TiSiC2 in P-4m2, under biaxial strain of +2% in the (110) plane by rSCAN → average volume per atom 11.8 Å^3/atom
wurtzite cadmium telluride, at p = 6 GPa by Stillinger-Weber (force field) → average volume per atom 29.1 Å^3/atom; vs expt.: CdTe (F-43m) at ambient pressure: volume = 34.01 Å³/atom (diffraction)